Simulation summary

Formula & Space group & Case & Functional & Atomic volume [Å³/atom] & lab value \\
\hline
CdSb & Pbca & (001)-plane biaxial strain: +0.5% & vdW-DF-C09 & 28.9 & unstrained CdSb (Pbca): volume = 28.46 Å³/atom (diffraction) \\
2H-CuInO$_2$ & P6$_3$/mmc & - & rev-vdW-DF2 & 14.3 & CuInO2 (R-3m): volume = 13.60 Å³/atom (diffraction) \\
Fe5Co6Pt2Ni & P4mm & +1.5% uniaxial strain along [110] & EAM (force field) & 11.5 & - \\
TiNiSi4 & Amm2 & - & LDA & 12.8 & - \\
Fe$_2$CoPt & Amm2 & under uniaxial strain of +1.5% in the [001] direction & PBE & 12.8 & - \\
V$_2$O$_5$ & P$\bar{1}$ & (100)-plane biaxial strain: +1% & PET-MAD-S 1.6+D3(BJ) (machine-learned potential) & 12.9 & unstrained V2O5 (Pmmn): volume = 12.65 Å³/atom (diffraction) \\
NiSnNb2O8 & C2/m & -0.5% biaxial strain in the (001) plane & PBE & 13.9 & - \\
bcc Sr & - & - & PET-MAD-S 1.6 (machine-learned potential) & 55.7 & Sr (Fm-3m): volume = 56.32 Å³/atom (diffraction) \\